{"compound": "HfSn₂GeO₈", "space_group": "Pmmm", "system": "+1.6% biaxial strain in the (100) plane", "method": "GGA-PBEsol", "lattice parameter a [Å]": 3.102, "unit cell dimension b [Å]": 6.769, "unit cell dimension c [Å]": 6.799, "mass density [g cm⁻³]": 7.172, "average nearest-neighbor distance [Å]": 2.018, "shortest Ge nearest-neighbour distance [Å]": 1.978}
{"compound": "NbFeSb", "space_group": "F4̄3m", "method": "r2SCAN meta-GGA", "lattice parameter a [Å]": 5.924, "mass density [g cm⁻³]": 8.643, "average nearest-neighbor distance [Å]": 2.565, "measured": "a = 5.953 Å (polycrystal, X-ray diffraction)"}
{"compound": "BiSbS2I2", "space_group": "Pmn21", "system": "+1% uniaxial strain along [100]", "method": "PBE+D3(BJ)", "lattice parameter a [Å]": 4.142, "unit cell dimension b [Å]": 8.425, "unit cell dimension c [Å]": 10.13, "mass density [g cm⁻³]": 6.096, "average nearest-neighbor distance [Å]": 2.771, "shortest Bi nearest-neighbour distance [Å]": 2.643}
{"compound": "4H-SiC", "method": "GGA-PBE", "lattice parameter a [Å]": 3.094, "unit cell dimension c [Å]": 10.13, "mass density [g cm⁻³]": 3.172, "average nearest-neighbor distance [Å]": 1.894, "d_min(Si–any atom) [Å]": 1.893, "measured": "a = 3.073, c = 10.053 Å (4H, 300 K, X-ray diffraction), density 3.22 g/cm³ (4H, 298 K, from lattice parameters)"}